chalcopyrite CuAlSe2 was studied in r²SCAN (remark: without LO-TO splitting), where its highest phonon wavenumber at q = 0 (without LO–TO splitting) equals 367 cm^-1.
Within HSE, LiHg2TaF8 (P-1) (remark: without LO-TO splitting) is found to have a highest phonon wavenumber at q = 0 (without LO–TO splitting) of 693 cm^-1.
Within r2SCAN+rVV10, K2MoO3Se (C2/m) (remark: without LO-TO splitting) is found to have a highest phonon wavenumber at q = 0 (without LO–TO splitting) of 903 cm^-1.
Within r²SCAN, LiV2ReO9 (P2, #3) (remark: without LO-TO splitting) is found to have a highest phonon wavenumber at q = 0 (without LO–TO splitting) of 1051 cm^-1.
Within r²SCAN, BaSbO3 (Fm-3m, #225) (remark: without LO-TO splitting) is found to have a highest phonon wavenumber at q = 0 (without LO–TO splitting) of 611 cm^-1. In experiments on it, the highest zone-centre phonon is 672 cm⁻¹ (breathing-distorted cubic perovskite, powder, Raman scattering).
Be(N3)Cl (Pnna, #52) was studied in r2SCAN+rVV10 (remark: without LO-TO splitting), where its highest phonon wavenumber at q = 0 (without LO–TO splitting) equals 2377 cm^-1.
Within r²SCAN, TlAsTe2 (R-3m) (remark: without LO-TO splitting) is found to have a highest phonon wavenumber at q = 0 (without LO–TO splitting) of 158 cm^-1.
YBiCu2S4 (P3m1, #156) was studied in r²SCAN (remark: without LO-TO splitting), where its highest phonon wavenumber at q = 0 (without LO–TO splitting) equals 343 cm^-1.